## Ba3GaN3 in P63/m, #176
QSGW results
calculated E_g: 1.9 eV

## CsBrF in I4/mmm, #139
HSE06+D3 results
calculated E_g: 4.0 eV

## HfNbO4 in I41md, #109
HSE06 results
calculated E_g: 1.5 eV

## Sr3Fe2TeO9 in P-3m1, #164
HSE06 results
calculated E_g: 4.0 eV

## La7CuBr12 in R-3, #148
HSE06 results
calculated E_g: 0.0 eV

## AgCdInS3 in Cm, #8
an optimally tuned hybrid with spin-orbit coupling results
calculated E_g: 1.6 eV

## Sb2O3 in Fd-3m, #227
HSE06 results
calculated E_g: 4.5 eV
expt.: band gap = 4.2 eV (senarmontite)

## Cu3SbSe4 in Pmn21
r²SCANh results
calculated E_g: 0.0 eV
expt.: Cu3SbSe4 (I-42m): band gap = 0.31 eV (300 K, reported gaps scatter widely, probably defects, absorption)

## CsLi7(P2O7)2 in P-1, #2
HSE06 results
calculated E_g: 7.3 eV

## BaMg2In6O12 in P-6, #174
HSE06 results
calculated E_g: 3.4 eV

## Mg2V2O7 in P-1
DD-RSH-CAM results
calculated E_g: 6.1 eV

## Tm2O2Se in P-3m1, #164
r2SCAN results
remark: 4f levels left out
calculated E_g: 2.5 eV

## Zn3BeSe4 in P-43m, #215
HSE06 results
calculated E_g: 3.0 eV

## MgHgS2 in P-4m2
HSE06 results
calculated E_g: 2.1 eV

## Pb7ZnTi8O24 in Pm, #6
B3LYP results
calculated E_g: 3.8 eV

## CaCO3 in P-1, #2
HSE06 results
calculated E_g: 6.9 eV

## As2Te3O11 in P-1
HSE06 results
calculated E_g: 4.7 eV

## Nb2Be in I4/mcm
r2SCAN results
calculated E_g: 0.0 eV

## CaV2O6 in C2/m
HSE06 results
calculated E_g: 4.6 eV

## RbEr2Cu3Se5 in Cmcm, #63
HSE06 results
remark: 4f levels left out
calculated E_g: 2.0 eV

## ZnSiSbP in I212121
r2SCAN results
calculated E_g: 0.7 eV

## In3GaP4 in P-43m, #215
HSE06 results
calculated E_g: 1.6 eV
expt.: In0.75Ga0.25P (P63mc): band gap = 1.6 eV (nanostructure, 10 K, photoluminescence assigned to band-to-band emission)

## half-Heusler ScNiBi
HSE06 results
calculated E_g: 0.3 eV

## Pb2Bi2Se5 in P-3m1, #164
HSE06 results
calculated E_g: 0.9 eV